With MS0, we obtain for CaK₂Se₂ (space group P3̄m1, no. 164) (+1.6% isotropic strain within the (101̄0) plane) a computed minimum direct band gap of 2.768 eV.

Calculations on CdMg₄STe₆Zn₂ (space group Cm, no. 8) with DFT (PBEsol) yield a m_h* (harmonic average over directions) of 0.329 m₀.

Measurements on Ru (P63/mmc) find a volume of 13.55 Å³/atom (diffraction). With DFT (PBEsol), we obtain for hexagonal close-packed Ru a volume of 13.3 A^3/atom.

Calculations on InSb₂Sn (space group P4/mmm, no. 123) (-1% isotropic strain within the (001) plane) with r²SCAN+D3(BJ) yield a direction-averaged in-plane stress σ_ip (positive for tension) of -1.657 GPa.

Calculations on GaInO₈V₂ (space group P1̄, no. 2) with DFT-LDA yield a computed minimum direct band gap of 1.860 eV.

Calculations on CrMoTa₂ (space group P4/mmm, no. 123) with MACE-MPA-0 (machine-learned potential) yield an elastic stiffness constant C44 of 67.14 GPa, a ν (Hill average) of 0.341, an aggregate compressional wave velocity V_P of 5.484 km/s, a S-wave velocity of the polycrystalline material of 2.693 km/s and an elastic Debye temperature θ_D of 356.7 K.

Calculations on Cu₂Sn₂Y (space group P4/nmm, no. 129) (-1% isotropic strain within the (001) plane) with HSE12s yield a DOS near E_F (about ±0.2 eV) of 0.284 states/eV per atom, a strain energy of 1.616 meV per atom and a direction-averaged in-plane stress σ_ip (positive for tension) of -1.283 GPa.

With MACE-MPA-0 (machine-learned potential), we obtain for Ga₃MnNi₂ (space group P4/mmm, no. 123) (remark: not the ground state) a G_Hill of 33.26 GPa, a modulus of elasticity (Hill average) of 91.53 GPa, an elastic stiffness constant C11 of 153.3 GPa, an elastic stiffness constant C12 of 102.4 GPa, an elastic stiffness constant C13 of 119.5 GPa and an elastic stiffness constant C33 of 124.2 GPa.

Calculations on RuTa (space group P4/mmm, no. 123) (+1.5% [001] uniaxial strain, lateral dimensions fixed) with r2SCAN meta-GGA yield a DOS near E_F (about ±0.2 eV) of 0.937 states/eV per atom, a Fermi-surface average of v_F of 5.100 10⁵ m/s, a strain energy of 3.840 meV per atom and a σ_uniaxial (tensile > 0) of 5.363 GPa.

When AlCuSe2 (chalcopyrite, I-42d) is measured, the band gap is 2.65 eV (110 K). With PBE0, we obtain for AlCuSe₂ (space group R3m, no. 160) a computed minimum direct band gap of 0.856 eV.

With HSE06 hybrid DFT, we obtain for W3Au (space group Pm-3n) (+1.6% uniaxial strain along [111]) (remark: doubtful) a DOS near E_F (about ±0.2 eV) of 0.600 states/eV per atom.

Calculations on Al₂C₂TaZr₃ (space group P3̄m1, no. 164) with AM05 yield a DOS near E_F (about ±0.4 eV) of 0.409 states/eV per atom.

Calculations on CdMgPbS₄Zn (space group I4̄, no. 82) with PET-OMAD-S (machine-learned potential) yield a lowest zone-centre optic mode frequency (negative when imaginary) of 52.82 cm⁻¹.

With DFT (PBEsol), we obtain for Cs2CuAuI6 (space group I4/mmm) (remark: doubtful: two programs disagree under PBEsol) an electron band mass of 0.31 m₀.

Calculations on GeNb₄Pd₄Si₃ (space group Pm, no. 6) ([010] axis strained uniaxially by -1.2%) with r2SCAN meta-GGA yield an a-axis lattice constant of 6.526 angstrom, a lattice constant b of 3.716 angstrom, a lattice parameter c of 7.539 angstrom, a mass density of 8.665 g/cm³, a mean nearest-neighbour (NN) spacing of 2.510 angstrom and a minimum distance from Pd to its nearest neighbors of 2.383 angstrom.

With HSE06+D3(BJ), we obtain for PoSe2 (space group C2/m) (remark: without LO-TO splitting) a highest Γ-point phonon frequency of 217 cm⁻¹.

As measured, FePd3 (Pm-3m) has a formation enthalpy of -63.99 kJ/mol (high-temperature direct synthesis calorimetry). With LAK, we obtain for L12 FePd3 (space group Pm-3m) a formation enthalpy of -0.14 eV atom⁻¹.

With LAK, we obtain for Ba2Sr4TiO8 (space group I4/mmm) a formation enthalpy of -3.02 eV atom⁻¹.

With HSE06 hybrid DFT, we obtain for Pt₈S₇Se (space group P1, no. 1) ([010] axis strained uniaxially by +0.8%) a computed minimum direct band gap of 1.302 eV, a strain energy of 0.478 meV per atom and a σ_uniaxial (tensile > 0) of 1.163 GPa.

Calculations on Al₂CuNi (space group Imm2, no. 44) (+3% isotropic strain within the (001) plane) with r2SCAN meta-GGA yield a DOS near E_F (about ±0.2 eV) of 0.384 states/eV per atom, a Fermi-surface average of v_F of 6.598 10⁵ m/s and a direction-averaged in-plane stress σ_ip (positive for tension) of 7.139 GPa.

With r2SCAN meta-GGA, we obtain for H₈SnSr₂ (space group C2/m, no. 12) (+1% isotropic strain within the (001) plane) a volume of 14.9 A^3/atom.

With DFT (PBEsol), we obtain for HgMg₂Te₅Zn₂ (space group I4̄m2, no. 119) an elastic stiffness constant C33 of 57.20 GPa, an elastic stiffness constant C44 of 20.68 GPa, a ν (Hill average) of 0.335, an aggregate compressional wave velocity V_P of 3.435 km/s, a S-wave velocity of the polycrystalline material of 1.711 km/s and an elastic Debye temperature θ_D of 181.3 K.

With BEEF-vdW, we obtain for Al₂Ta₅W (space group P4̄m2, no. 115) a DOS near E_F (about ±0.2 eV) of 1.321 states/eV per atom.

With WC, we obtain for Al₆MgSc (space group P4/mmm, no. 123) ((001) in-plane biaxial strain of +1%, no out-of-plane cell relaxation) a DOS near E_F (about ±0.2 eV) of 0.429 states/eV per atom.